Ca2 H1 N2 (C2/c), lattice fixed to that of Ba$_2$N$_2$H; r²SCAN; mean nearest-neighbour (NN) spacing: 1.994 Å; average Ca-site bond length (8 nearest neighbors): 2.800 Å
SnGeSi (P3m1), +2% biaxial strain in the (0001) plane; r²SCAN; lowest zone-center optical phonon frequency (negative if imaginary): 48.32 cm^-1
MgLa3Y2 (P4/mmm); r²SCAN (remark: doubtful: it relaxed to a cell whose proportions differ from the given one's by over 8%); E$_{form}$: -0.01 eV/atom
Ag1 Hg1 Li1 Si1 Te4 (I$\bar{4}$); HSE06; computed E$_{gap}$: 1.23 eV
SnS2 (Fd-3m), -3.6% uniaxial strain along [001], other dimensions held; r²SCAN (remark: without LO-TO splitting); top zone-centre optical mode: 330 cm^-1; vs observed: unstrained SnS2 (P-3m1): highest zone-centre phonon = 339 cm⁻¹ (single crystal, room-temperature far-infrared reflectivity)
In2 Pd1 Pt1 (Fm$\bar{3}$m); LDA; computed E$_{gap}$: 0.00 eV
Cd1 Mg1 S1 Se2 Zn1 (C2); r²SCAN; direction-averaged optical dielectric constant: 5.339; zero-frequency electronic refractive index (directional average): 2.311
Ag2 Au1 Zr1 (I4/mmm); PET-OMat-S (machine-learned potential); compression modulus: 117 GPa
Al2 In1 P2 Sb1 (Cm); r²SCAN; cell volume per atom: 24.8 A^3/atom
Al3 As1 In1 N3 (P3m1); r²SCAN; lowest zone-center optical phonon frequency (negative if imaginary): 81.70 cm^-1
Sr2ScBiO6 (R-3); r²SCAN+D3(BJ)-ATM; ε$_s$: 31.3
Ge9 Sn1 (I$\bar{4}$m2); PBEsol; c$_{33}$: 104.7 GPa; c$_{44}$: 50.87 GPa; Poisson's ratio (Hill): 0.232; hardness (Vickers, empirical estimate): 6.241 GPa; speed of sound (longitudinal, polycrystalline): 4.705 km/s; transverse sound velocity v$_t$ of the polycrystalline aggregate: 2.779 km/s
L21 MnCo$_2$Al; vdW-DF2; DOS within ~0.2 eV of E$_F$: 0.584 states/eV per atom; mean Fermi velocity ⟨v$_F$⟩: 1.620 10⁵ m/s; spin polarisation of the electronic states near the Fermi level: 80.29 %; maximum local spin moment: 2.627 Bohr magnetons
As1 Ga4 P3 (P$\bar{4}$3m); GFN1-xTB (tight binding); cell volume per atom: 22.9 A^3/atom
Ge1 Si2 (Imma), 2 GPa; N12-SX; computed E$_{gap}$: 1.10 eV
Bi2 Sb1 Y3 (P$\bar{3}$m1); PBEsol; DOS within ~0.2 eV of E$_F$: 0.157 states/eV per atom; isotropic shear modulus μ (Hill approximation): 34.03 GPa; E$_{VRH}$: 86.20 GPa; c$_{11}$: 104.9 GPa; c$_{12}$: 32.03 GPa; c$_{13}$: 47.83 GPa